{"formula": "Mn2NCl", "sg": "P3m1, No. 156", "xc": "PBE", "DOS within ~0.2 eV of EF [states/eV per atom]": 0.802, "⟨vF⟩ [10⁵ m/s]": 1.857, "spin polarization around the Fermi energy [%]": 63.90, "maximum local spin moment [μ_B]": 2.529}
{"formula": "HfZrN2", "sg": "P4/nmm, No. 129", "case": "shear strain of +2.4% between the [100] and [001] directions", "xc": "vdW-DF-C09", "DOS within ~0.2 eV of EF [states/eV per atom]": 0.296}
{"formula": "WMoRu6", "sg": "P-6m2, No. 187", "case": "uniaxial strain ∥ [0001]: -1%", "xc": "PBE", "DOS within ~0.2 eV of EF [states/eV per atom]": 1.039, "strain energy [meV per atom]": 2.345, "uniaxial stress σ (positive in tension) [GPa]": -5.004}
{"formula": "D022 tantalum trialuminide", "case": "same cell size and shape as TaGa3", "xc": "TPSS", "DOS within ~0.2 eV of EF [states/eV per atom]": 0.158, "⟨vF⟩ [10⁵ m/s]": 3.634}
{"formula": "CoPd", "sg": "Pmm2, No. 25", "case": "FM", "xc": "PBE", "DOS within ~0.2 eV of EF [states/eV per atom]": 1.013, "spin polarization around the Fermi energy [%]": -72.74, "maximum local spin moment [μ_B]": 1.936, "expt.": "CoPd (phase not stated): ordered moment = 1.97 μB (for Co, neutron diffraction)"}
{"formula": "copper(II) fluoride", "sg": "P42/mnm, No. 136", "case": "(001) biaxial strain, ε = +1.2%", "xc": "PBEsol", "DOS within ~0.2 eV of EF [states/eV per atom]": 0.386, "spin polarization around the Fermi energy [%]": -98.35, "maximum local spin moment [μ_B]": 0.731, "strain energy [meV per atom]": 0.509, "mean in-plane stress (negative in compression) [GPa]": 0.680, "expt.": "unstrained CuF2 (monoclinic distorted rutile, P21/c): ordered moment = 0.75 μB (for Cu, neutron powder diffraction)"}
{"formula": "CeTi2Ga2Sb", "sg": "P4mm, No. 99", "case": "at a pressure of 2 GPa", "xc": "SCAN", "DOS within ~0.2 eV of EF [states/eV per atom]": 0.935, "spin polarization around the Fermi energy [%]": 9.58, "maximum local spin moment [μ_B]": 0.817}
{"formula": "Nd2BiO2", "sg": "I4/mmm", "case": "-1% biaxial strain in the (001) plane", "xc": "PBEsol", "DOS within ~0.2 eV of EF [states/eV per atom]": 2.252, "spin polarization around the Fermi energy [%]": 93.70, "maximum local spin moment [μ_B]": 2.895, "strain energy [meV per atom]": 2.201, "mean in-plane stress (negative in compression) [GPa]": -1.457}
{"formula": "NiFe", "sg": "C2/m", "xc": "PBEsol", "DOS within ~0.2 eV of EF [states/eV per atom]": 0.887, "⟨vF⟩ [10⁵ m/s]": 2.982, "spin polarization around the Fermi energy [%]": -62.81, "maximum local spin moment [μ_B]": 2.625, "expt.": "NiFe (alloy, Fm-3m): ordered moment = 2.6 μB (for Fe, neutron diffuse scattering)"}
{"formula": "ZnZr2", "sg": "I4/mmm, No. 139", "xc": "PBEsol", "DOS within ~0.2 eV of EF [states/eV per atom]": 1.062, "⟨vF⟩ [10⁵ m/s]": 2.895}
{"formula": "L12 CoNi3", "xc": "LDA", "DOS within ~0.2 eV of EF [states/eV per atom]": 1.513, "⟨vF⟩ [10⁵ m/s]": 2.213, "spin polarization around the Fermi energy [%]": -78.42, "maximum local spin moment [μ_B]": 1.631, "expt.": "CoNi3 (Fm-3m): ordered moment = 1.9 μB (for Co, neutron diffraction)"}
{"formula": "TaWS2Se2", "sg": "P-6m2, No. 187", "xc": "PBEsol", "DOS within ~0.2 eV of EF [states/eV per atom]": 0.450}
{"formula": "CaCoSO", "sg": "Cmcm, No. 63", "xc": "PBE", "DOS within ~0.2 eV of EF [states/eV per atom]": 0.579, "maximum local spin moment [μ_B]": 2.125, "expt.": "CaCoSO (P63mc): ordered moment = 2.72 μB (for Co, 8 K, neutron powder diffraction)"}
{"formula": "Ti2CrN3", "sg": "P-3m1, No. 164", "case": "uniaxial strain ∥ [0001]: +1.5%", "xc": "PBE", "DOS within ~0.2 eV of EF [states/eV per atom]": 0.482, "spin polarization around the Fermi energy [%]": 12.26, "maximum local spin moment [μ_B]": 2.343, "strain energy [meV per atom]": 1.995, "uniaxial stress σ (positive in tension) [GPa]": 5.058}
{"formula": "Sn5Ge3", "sg": "P-43m, No. 215", "xc": "PBEsol", "DOS within ~0.2 eV of EF [states/eV per atom]": 0.064}
{"formula": "CrGe2S3", "sg": "Immm, No. 71", "xc": "LDA", "DOS within ~0.2 eV of EF [states/eV per atom]": 0.259, "spin polarization around the Fermi energy [%]": 99.82, "maximum local spin moment [μ_B]": 3.927}